Calculated properties

- BaSrMgPd in R3m: MACE-MPA-0 (machine-learned potential) (remark: without LO-TO splitting) top zone-centre optical mode 237 1/cm
- CuGeO3 in C2/m: MACE-MPA-0+D3(BJ) (machine-learned potential) (remark: not the ground state; without LO-TO splitting) top zone-centre optical mode 693 1/cm; vs experiment: CuGeO3 (orthorhombic, Pmma): highest zone-centre phonon 880 cm⁻¹ (powder, 300 K, FT-Raman spectroscopy)
- Hf3ZrPd2 in P4mm: PET-OMAD-S (machine-learned potential) (remark: without LO-TO splitting) top zone-centre optical mode 191 1/cm
- Rb3LaCl6 in C2/m: GGA-PBEsol (remark: without LO-TO splitting) top zone-centre optical mode 250 1/cm
- MgHfZrZn in P4mm: GGA-PBEsol (remark: without LO-TO splitting) top zone-centre optical mode 235 1/cm
- NbRhNi2 in Pmmn: GGA-PBEsol (remark: without LO-TO splitting) top zone-centre optical mode 260 1/cm
- Ti4Ga5Sn in P4/m: GGA-PBEsol (remark: without LO-TO splitting) top zone-centre optical mode 279 1/cm
- ScRhAs in Pnma: PET-MAD-S 1.6 (machine-learned potential) (remark: without LO-TO splitting) top zone-centre optical mode 265 1/cm